DFT results

With rev-vdW-DF2, we obtain for V2WMoTe8 (space group Pmm2) a volume of 25 Å³/atom.

With DFT (PBE), we obtain for Cd3MgSn2O8 (space group Pm) (remark: doubtful: it includes the strain energy of another functional's geometry) an energy of formation of -1.4 eV/atom.

With BLYP, we obtain for SrCr2As2 (space group I4/mmm) (+2.4% uniaxial strain along [001]) a density of states within about 0.2 eV of the Fermi level of 0.673 states/eV per atom and a largest spin moment on one atom of 2.428 μB. In experiments on unstrained SrCr2As2 (I4/mmm), the ordered moment is 1.9 μB (polycrystal, for Cr, 12 K, neutron powder diffraction).

With DFT (PBE), we obtain for Cd2SSe (space group R-3m) an energy of formation of -0.5 eV/atom.

Calculations on a sheet of BiPSeTe2 with DFT (PBE) yield a hole mass (harmonic mean over directions) of 0.316 m_e and a mean in-plane Young's modulus of the sheet of 69.73 N/m.

With DFT (r2SCAN), we obtain for α-LiH2N (space group I-4) a mean electron mass of 0.56 m_e.

With DFT (PBE), we obtain for a 2D sheet of LiGaSSe (using the InGaSSe cell parameters) (remark: doubtful) an ionization energy of 5.8 eV.

With PET-OMAD-S (machine-learned potential), we obtain for HfTiWN3 (space group P3m1) an energy of formation of -1.3 eV/atom.

Calculations on Li2FeNiO4 (space group I-4m2) (under biaxial strain of -0.8% in the (110) plane) with DFT (PBEsol) yield a lattice constant a of 3.999 Å, a lattice constant c of 8.057 Å, a density of 4.961 g/cm³, a mean distance to the nearest neighbour of 1.910 Å, a shortest distance from Li to its first shell of neighbours of 2.003 Å and a longest distance from Li to its first shell of neighbours of 2.169 Å.

With DFT (PBEsol), we obtain for TaSb2VO10 (space group Amm2) (under biaxial strain of +2.25% in the (010) plane) a calculated smallest direct gap of 1.090 eV.

With DFT (PBEsol), we obtain for chalcopyrite ZnSiAs2 (space group I-42d) (under biaxial strain of -1% in the (100) plane) a volume of 21 Å³/atom.

With GW (G₀W₀@PBE), we obtain for body-centered tetragonal ZnO a calculated smallest direct gap of 1.679 eV. Experiment gives ZnO (P63mc) a band gap of 3.4 eV (0 K).